[DFT (r2SCAN)] Sc5Au2Sb (space group #140): ΔHf = -0.8 eV per atom
[DFT (r2SCAN)] Sc2CoIr (space group #123): ΔHf = -0.7 eV per atom
[r2SCAN+U] KTl2PuF6 (space group #2): ΔHf = -3.0 eV per atom
[DFT (r2SCAN)] La3Au3Zn8 (space group #71): ΔHf = -0.5 eV per atom
[DFT (r2SCAN)] Li2SrCl4 (space group I-42d): ΔHf = -2.4 eV per atom
[DFT (r2SCAN)] Y2MgRh4Ga3 (space group #115): ΔHf = -0.8 eV per atom
[DFT (r2SCAN)] Ca2IrAgN (space group P4/mmm): ΔHf = -0.6 eV per atom
[r2SCAN+rVV10] AcHI (space group #166): ΔHf = -1.2 eV per atom
[r2SCAN+U] Ni3MoO4(TeO3)2 (space group #19): ΔHf = -1.4 eV per atom
[DFT (r2SCAN)] Au4GaSn5 (space group #71): ΔHf = -0.1 eV per atom
[DFT (r2SCAN)] cadmium(II) oxide (space group #223): ΔHf = -1.1 eV per atom [measured: CdO (Fm-3m): formation enthalpy = -258.4 kJ/mol (298 K, Kubaschewski thermochemical tables)]
[r2SCAN+rVV10] CrV2Te2Se4 (space group #7): ΔHf = -0.6 eV per atom
[DFT (r2SCAN)] LiAuAl (space group #194): ΔHf = -0.5 eV per atom
[DFT (r2SCAN)] Y5Sn3P (space group #193): ΔHf = -1.1 eV per atom
[DFT (r2SCAN)] Y4GaN2S (space group P-6m2): ΔHf = -1.6 eV per atom
[DFT (r2SCAN)] Ba2CaPt7B2 (space group #166): ΔHf = -0.8 eV per atom
[DFT (r2SCAN)] SrMgSn2 (space group Pnma): ΔHf = -0.5 eV per atom
[DFT (r2SCAN)] Gd2(CN2)NCl (space group #65): ΔHf = -1.5 eV per atom
[DFT (r2SCAN)] Y2PdZn (space group P4/mmm): ΔHf = -0.6 eV per atom
[DFT (r2SCAN)] CsBrF2 (space group R-3m): ΔHf = -1.9 eV per atom
[DFT (r2SCAN)] ordered CaGa3.5Al0.5 (space group #115): ΔHf = -0.4 eV per atom
[r2SCAN+rVV10] CaLa2As3 (space group P-3m1): ΔHf = -1.5 eV per atom
[r2SCAN+U] SrCoPuO5 (space group #15): ΔHf = -2.5 eV per atom
[DFT (r2SCAN)] ordered PdIn0.25Al0.75 (space group #146): ΔHf = -0.8 eV per atom